Computed values

At the HSE06@PBE level, rhombohedral ordered ZnS0.5Se0.5 [R3m] (at 3 GPa) shows a computed band gap of 2.69 eV.
In experiments on unstrained CdSe (hexagonal (α)), the band gap is 1.7 eV (direct). According to r²SCAN, rocksalt cadmium(II) selenide (+1.8% shear strain between [110] and [001]) has a computed band gap of 0.00 eV.
According to r²SCAN0, AlGaN2 [P3m1] (P3m1 order with 50% unlike pairs) has a computed band gap of 5.28 eV.
Measurements on Y2C3 (I-43d) find a band gap of 0 eV (Pu2C3 type, a metal, no gap). At the PBEsol level, Pu2C3-type diyttrium tricarbide shows a computed band gap of 0.00 eV.
According to PBEsol, HfWSeTe3 [Pm] has a computed band gap of 0.00 eV.
As measured, YVO4 (I41/amd) has a band gap of 3.7 eV (phosphor host, Eu activated). According to HSE06, scheelite-type YVO4 [I41/a] has a computed band gap of 4.49 eV.
As measured, In2Ge2O7 (C2/m) has a band gap of 4.43 eV. At the HSE06 level, monoclinic indium digermanate shows a computed band gap of 3.86 eV.
Measurements on Mo0.5W0.5S2 (alloy, P63/mmc) find a band gap of 1.4 eV (photoluminescence at ambient conditions). According to rev-vdW-DF2, hexagonal ordered Mo0.5W0.5S2 [P-6m2] has a computed band gap of 0.88 eV.
According to HSEsol, orthorhombic As2CrMn [Pmn21] (+0.5% biaxial strain in the (100) plane) (remark: doubtful: it relaxed to a cell whose proportions differ from the given one's by over 8%) has a computed band gap of 0.00 eV.
According to HSE03, monoclinic CCsN5O2 [Cc] has a computed band gap of 4.19 eV.
At the RS-DDH level, monoclinic C10H10Cl6IN2P [C2/m] shows a computed band gap of 4.52 eV.
At the r²SCAN+rVV10 level, hexagonal AlO3V [P63/mmc] shows a computed band gap of 0.41 eV.
At the PBEsol+DMFT level, orthorhombic Ir2Ni [Fmmm] shows a computed band gap of 0.00 eV.
According to rVV10, triclinic C12H10Cl2HgN2O4 [P-1] (-1.5% biaxial strain in the (001) plane) has a computed band gap of 2.02 eV.
According to WC, orthorhombic B2Cr2Ni [Immm] has a computed band gap of 0.00 eV.
In experiments on CuSbS2 (Pnma), the optical gap is 1.4 eV (taken as an indirect edge, at an unstated temperature, by diffuse reflectance, on a powder). According to HSE06+D3, chalcostibite CuSbS2 [Pnma] has a computed band gap of 1.78 eV.
At the r²SCAN level, orthorhombic C5Mo3VW [Amm2] (-1% uniaxial strain along [001]) shows a computed band gap of 0.00 eV.
At the AM05 level, V4AuAlSi2 [P-6m2] shows a computed band gap of 0.00 eV.
According to TM, tetragonal Co2FeGe [P4/mmm] (+1.6% biaxial strain in the (001) plane) has a computed band gap of 0.00 eV.
At the HSE06 level, cubic HgMgPdZr [F-43m] shows a computed band gap of 0.00 eV.
According to HSE06, triclinic GaSe2 [P1] has a computed band gap of 1.53 eV.
At the GW (G₀W₀@HSE06) level, monoclinic As3LiO8 [C2/m] shows a computed band gap of 4.62 eV.
Experiment gives GaTe0.5Se0.5 (alloy, monoclinic, C2/m) a band gap of 1.8 eV (nanostructure, photoluminescence). At the GW (G₀W₀@r²SCAN) level, trigonal ordered GaTe0.5Se0.5 [P-3m1] (P-3m1 order with 0% unlike pairs) shows a computed band gap of 1.59 eV.
According to HSEsol, La4Ni3PtO10 [P-1] (-3% biaxial strain in the (001) plane) has a computed band gap of 2.75 eV.